With r2SCAN, we obtain for Li5AgCl6 [C2/m] an E_hull of 15 meV atom⁻¹, a cohesive energy per atom of 3.36 eV atom⁻¹ and a ρ_calc of 2.77 g/cc.
Calculations on Yb₂Cu₃(TeO₃)₄Cl₄ [P1̄, #2] with r2SCAN+U+rVV10 (remark: One compound that might be among its lowest competing phases, Yb3Cu3(TeO3)4Cl6 (from the Materials Project, space group P2/c, with 56 atoms in its primitive cell), went uncalculated, so the energy above the hull may be too low) yield an E_hull of 0.0 meV atom⁻¹.